First-principles data

| Compound | Space group | Case | Theory | Remark | Result | measured |
|---|---|---|---|---|---|---|
| tetragonal Co5MoSi4 | P4/mmm, No. 123 | - | r²SCAN | doubtful | C44 97.53 GPa; Poisson's ratio (Hill) 0.332; polycrystalline P-wave velocity 6.896 km/s; S-wave velocity of the polycrystalline material 3.462 km/s; Debye temperature from elastic constants 520.9 K | - |
| roquesite (copper indium sulfide) | - | at 6 GPa | HSE06 | - | calculated energy band gap 1.5 eV | CuInS2 (chalcopyrite, I-42d) at ambient pressure: band gap 1.55 eV (single crystal, optical absorption) |
| tetragonal silver indium sulfide | - | biaxial ε∥ = +2.25%, (001) plane | GGA-PBEsol | - | elastic strain energy 3.346 meV/atom; mean in-plane normal stress in the tension-positive convention 0.993 GPa | - |
| N3I | Cmc21 | at 4 GPa | r2SCAN+D3(BJ) | - | calculated energy band gap 1.4 eV | - |
| tetragonal Co2Ge2Np | I4/mmm, No. 139 | - | r²SCAN | - | net spin moment 0.8 μ_B/atom | - |
| tetragonal AgAu4Ca2Sn3 | P-4m2, No. 115 | - | PET-OMat-S (machine-learned potential) | - | V/N 24 Å³/atom | - |
| HfMnPt2 | P4/mmm | - | PET-OMat-S (machine-learned potential) | - | lowest q = 0 optical phonon frequency ν_opt (minus sign if imaginary) 86.61 cm^-1 | - |
| CaAgF4 | I4/mcm | - | SevenNet-l3i5 (machine-learned potential) | - | C44 26.43 GPa; Poisson's ratio (Hill) 0.327; polycrystalline P-wave velocity 4.893 km/s; S-wave velocity of the polycrystalline material 2.481 km/s; Debye temperature from elastic constants 340.3 K | - |
| rhombohedral MgPb3S2Se2 | R-3m, No. 166 | - | SevenNet-l3i5 (machine-learned potential) | - | isotropic shear modulus μ (Hill approximation) 23.21 GPa; Young's modulus (Voigt–Reuss–Hill average) 60.85 GPa; C11 75.07 GPa; C12 40.02 GPa; C13 41.78 GPa; C33 87.16 GPa | - |
| AuAgIn2 | P3m1 | at 4 GPa | WC | - | density of electronic states g(E) within roughly 0.2 eV on either side of the Fermi level 0.337 states/eV per atom | - |
| cubic Pt3Ta | Pm-3m, No. 221 | biaxial ε∥ = -2%, (110) plane | TM | - | density of electronic states g(E) within roughly 0.2 eV on either side of the Fermi level 1.102 states/eV per atom; average electron speed at the Fermi level 2.620 10⁵ m/s; elastic strain energy 12.11 meV/atom; mean in-plane normal stress in the tension-positive convention -5.796 GPa | - |
| Ti3S3Se2Te | P3m1 | - | r2SCAN+D3(BJ) | - | V/N 21 Å³/atom | - |
| B2Al5P7 | R3m | at 2 GPa | GGA-PBEsol | - | hole eff. mass (directional harmonic avg.) 0.362 m_0 | - |
| Ba2CoB2O6 | R-3m | - | r²SCAN | - | density of electronic states g(E) within roughly 0.4 eV on either side of the Fermi level 0.252 states/eV per atom; spin polarisation near the Fermi level -100 %; highest spin magnetic moment among all atomic sites 2.682 Bohr magnetons | - |
| tetragonal Cu2Pt9Ti | I4/mmm, No. 139 | I4/mmm chemical order, 67% hetero-pairs | EAM (force field) | - | isotropic shear modulus μ (Hill approximation) 70.58 GPa; Young's modulus (Voigt–Reuss–Hill average) 194.0 GPa; largest normal-mode wavenumber at the simulation cell's Brillouin-zone center 267.7 cm^-1; total energy with respect to the P4/mmm-ordered phase -1.123 meV/atom; Poisson's ratio (Hill) 0.374; polycrystalline P-wave velocity 4.355 km/s | - |
| Lu2S3 | R-3m | - | r2SCAN+D3(BJ) | - | hole eff. mass (directional harmonic avg.) 0.781 m_0; optical transition energy (median) 6.167 eV | - |
| tetragonal Co2GeNiSi2 | P4/mmm, No. 123 | - | MACE-MPA-0 (machine-learned potential) | without LO-TO splitting | highest phonon wavenumber at q = 0 (without LO–TO splitting) 339 cm^-1 | - |
| tetragonal Cd8NbTi | P4/m, No. 83 | - | GGA-PBEsol | - | V/N 20 Å³/atom | - |
| orthorhombic AlIn3N5Sc | Imm2, No. 44 | (001)-plane biaxial strain: +3%, cell clamped out of plane | MACE-MPA-0 (machine-learned potential) | - | elastic strain energy 21.91 meV/atom; mean in-plane normal stress in the tension-positive convention 7.532 GPa | - |
| orthorhombic Bi2GeO5 | Cmc21, No. 36 | (100)-plane biaxial strain: +2%, cell clamped out of plane | GGA-PBEsol | - | hole eff. mass (directional harmonic avg.) 1.494 m_0; elastic strain energy 4.377 meV/atom; mean in-plane normal stress in the tension-positive convention 2.671 GPa | - |
| trigonal Br6Li2Sn | P-31m, No. 162 | - | MACE-MPA-0+D3(BJ) (machine-learned potential) | - | lowest q = 0 optical phonon frequency ν_opt (minus sign if imaginary) 63.23 cm^-1 | - |
| tetragonal Ir4PdV5 | P4/mmm, No. 123 | - | PET-MAD-S 1.6 (machine-learned potential) | - | V/N 14 Å³/atom | - |
| orthorhombic As2VW | Pmc21, No. 26 | - | r²SCAN | - | V/N 16 Å³/atom | - |
| monoclinic Co2FeMnPd6 | P21/m, No. 11 | using the MnFeCo2Ni6 cell parameters | HISS | - | net spin moment 1.3 μ_B/atom | - |